Calculated properties

cuprostibite (Cu₂Sb) / r²SCAN / volume 16 Å³/atom [measured: volume 16.28 Å³/atom (diffraction)]
Sr-Rh-Ag-Sn compound Sr₂Rh₃AgSn₄ (space group P4̄m2), 119Sn Mössbauer resonance / r²SCAN / mean isomer shift against CaSnO3 or SnO2 1.78 mm/s
FeNiIr2 (space group P4/mmm) / r²SCAN / states at Fermi level with spin-orbit coupling 0.74 per eV per atom / cohesive energy with spin-orbit coupling 5.59 eV/atom
BaPdH4 (space group Cmcm) / r²SCAN / unscreened plasma energy of free electrons 3.60 eV / least unscreened plasma energy over polarisations 2.09 eV / lowest plasmon 2.81 eV / width of clear window above plasmon 0.37 eV / plasmonic quality −ε1/ε2 at 633 nm 0.51 / sunlight absorbed by an opaque piece 55 %
BaSr(SO3)2 (space group C2/c) / r²SCAN / electron effective mass 2.30 m_e
lanthanum rhodium iridium germanide La₂RhIrGe₄ (space group Amm2) / r²SCAN / unscreened plasma energy of free electrons 4.55 eV / least unscreened plasma energy over polarisations 2.36 eV / lowest plasmon 15.17 eV / plasmonic quality −ε1/ε2 at 633 nm 0.01 / sunlight absorbed by an opaque piece 46 % / daylight through a 10 nm film 34 %
actinium tin oxide Ac₅Sn₂O₁₂ (space group C2/m) / HSE / calculated band gap 0.0 eV
gold tin silicide Au₃Sn₂Si (space group C2/c) / r²SCAN / states at the Fermi level 0.36 per eV per atom
lanthanum rhodium boride La₂Rh₆B (space group Fm3̄m) / r²SCAN / states at the Fermi level per eV per atom of its element (La 5d) 0.30 / states at the Fermi level per eV per atom of its element (La 4f) 0.028 / states at the Fermi level per eV per atom of its element (Rh 4d) 0.96 / states at the Fermi level per eV per atom of its element (B 2p) 0.23
Sr-Mg-Au-Al compound SrMgAu₄Al₂ (space group R3̄m) / r²SCAN / elastic constant (C11) 146 GPa / elastic constant (C12) 69.3 GPa / elastic constant (C13) 55.2 GPa / elastic constant (C33) 85.5 GPa / elastic constant (C44) 32.8 GPa / elastic constant (C14) -13.4 GPa
CoCr(BO₃)₂ (space group R3̄) / r2SCAN+U / density 4.57 g/cm³
LiEuP3O9 (space group P-1), 151Eu Mössbauer spectrum / r²SCAN / isomer shift against EuF3 (Eu) -15.0 mm/s / quadrupole coupling (Eu) 20.63 mm/s / field gradient Vzz (Eu) 16.4 ×10²¹ V/m² / field gradient's asymmetry (Eu) 0.18